According to r2SCAN, Li3Cu2SbO6 [C2/c, No. 15] has a harmonic heat capacity per volume at 298 K by r2SCAN of 3.35 MJ/(m³·K). According to PBEsol, Nb2SnC MAX phase has a rise of pressure for each kelvin at fixed volume and 300 K by PBEsol of 3.61 MPa/K. At the phonons alone in r2SCAN, at 300 K level, NaMg2Pd2Pt [P4/mmm, No. 123] shows a mean free path of electrons at 300 K in r2SCAN of 38.2 nm. At the r2SCAN+rVV10 level, TaSeI [P6_3mc, No. 186] shows a magnetic moment of 0.00 μB per atom. At the rev-vdW-DF2 level, Bi2Mg2Te5 [P-3m1, No. 164] shows a density of 6.54 g/cm³. According to r2SCAN, Li2Mg2In [I4/m, No. 87] has a density of 2.99 g/cm³ and a states at Fermi level of 0.271 per eV per atom. According to r2SCAN+rVV10, MgBiSb2 [P4/mmm, No. 123] has a volume of 28.2 Å³ per atom. At the r2SCAN level, CuSi2P3 [Imm2, No. 44] shows an energy above competing phases of -95 meV/atom and a states at Fermi level of 0.05 per eV per atom. According to r2SCAN, Li8Ca3MgF16 [P4mm, No. 99] has a harmonic heat capacity per volume at 298 K by r2SCAN of 3.34 MJ/(m³·K). At the PBE level, LiLaAu2 [Fm-3m, No. 225] shows a density of 9.71 g/cm³, an energy above competing phases of 28 meV/atom, a cohesive energy of 3.66 eV/atom and a states at Fermi level of 0.62 per eV per atom. According to r2SCAN, LiOsO2Cl2 [I-4m2, No. 119] has a density of 4.74 g/cm³, a cohesive energy of 4.28 eV/atom and a states at Fermi level of 0.224 per eV per atom. At the r2SCAN level, Na3PO4 [Pmn2_1, No. 31] shows a highest vibration at Γ, without the longitudinal shift of 1041 cm⁻¹, a strongest Raman line between 700 and 1400 cm⁻¹ of 924 cm⁻¹, a scattering efficiency of the strongest Raman line between 700 and 1400 cm⁻¹ of 32.0 10⁻⁹ per cm and steradian, a scattering efficiency of all the Raman lines between 700 and 1400 cm⁻¹, longitudinal ones aside of 40.9 10⁻⁹ per cm and steradian and a share of the strongest Raman line between 700 and 1400 cm⁻¹ in the spectrum's area of 61 %. At the r2SCAN level, FrV3O6(TeO3)2 [P6_3, No. 173] (remark: without LO-TO splitting) shows a highest zone-center phonon of 962 cm⁻¹. According to PBEsol, MgN6 [P6_3/m, No. 176] has a magnetic moment of 0.00 μB per atom. As measured, CdI2 (P3m1) has a volume of 35.45 Å³/atom (diffraction). At the optB86b-vdW level, CdI2 [P4_2/nmc, No. 137] shows a volume of 40.6 Å³ per atom. Experiment gives ZrO2 (phase not stated) a density of 5.76 g/cm³ and a cohesive energy of 7.573 eV per atom (heats of formation). At the r2SCAN+rVV10 level, polar orthorhombic ZrO2 shows a density of 6.03 g/cm³, an energy above competing phases of 11 meV/atom and a cohesive energy of 7.68 eV/atom. At the HSE06 level, LaPS [P2_1/m, No. 11] shows a computed least direct gap of 1.19 eV. Measurements on CuTe (Pmmn) find a density of 7.1 g/cm³ and a cohesive energy of 578 kJ/mol (heats of formation). According to r2SCAN, vulcanite CuTe [Pmmn] has a density of 6.57 g/cm³, a cohesive energy of 3.16 eV/atom and a states at Fermi level of 0.35 per eV per atom. According to r2SCAN, SnBr2 [Pnma, No. 62] has a computed Kane energy of the transition across the least direct gap of 1.00 eV. At the PBEsol level, LaCoIn5 [P4/mmm, No. 123] shows a phonon-limited resistivity at 300 K of 13.9 μΩ cm. According to r2SCAN+rVV10, Ba3AsBr3 [Pmmm, No. 47] has a volume of 41.0 Å³ per atom. At the r2SCAN+rVV10 level, AgCdVO4 [Cmcm, No. 63] shows a magnetic moment of 0.00 μB per atom. According to optB86b-vdW, AuSiP [R3m, No. 160] has a magnetic moment of 0.00 μB per atom. At the r2SCAN level, CdCN2 [R-3m] shows a ratio of the lattice thermal conductivity in r2SCAN at 300 K in the best direction to that in the worst of 1.6, a lattice thermal conductivity in r2SCAN at 300 K in the worst direction of 5.32 W/(m K), a mean width of the phonons, as a share of their frequency, at 300 K by the Boltzmann equation in r2SCAN of 4.6 %, a lattice thermal conductivity in its best direction at 300 K by the Boltzmann equation in r2SCAN of 8.66 W/(m K), a free path beyond which half of the heat is carried at 300 K by the Boltzmann equation in r2SCAN of 24.8 nm and a mean lattice thermal conductivity with one isotope of each element at 300 K by the Boltzmann equation in r2SCAN of 6.48 W/(m K). As measured, PbCl2 (cotunnite, Pnma) has a density of 5.8 g/cm³. At the r2SCAN level, PbCl2 [P4/nmm, No. 129] shows a density of 5.81 g/cm³. At the phonons alone in r2SCAN, at 300 K level, MoN [P63/mmc] shows a mean free path of electrons at 300 K of 4.5 nm. As measured, BaZrO3 (Pm-3m) has a formation enthalpy of -1779.5 kJ/mol (298 K). At the HSE06 level, cubic BaZrO3 [Pm-3m, No. 221] shows a formation energy of -3.42 eV per atom. At the r2SCAN level, NaZnCo2O4 [Imma, No. 74] shows a formation energy of -1.42 eV per atom. According to r2SCAN+rVV10, HfS2 [Pnma] has a formation energy of -1.77 eV per atom. According to r2SCAN+rVV10, KNbOBr4 [C2] (no spin) has a computed band gap of 2.07 eV. At the r2SCAN level, DyCu2S2I [P-3m1, No. 164] shows a density of 5.58 g/cm³. At the r2SCAN level, YTiGe [P4/nmm, No. 129] shows a density of 5.50 g/cm³, an energy above competing phases of -52 meV/atom, a cohesive energy of 5.04 eV/atom and a states at Fermi level of 0.37 per eV per atom.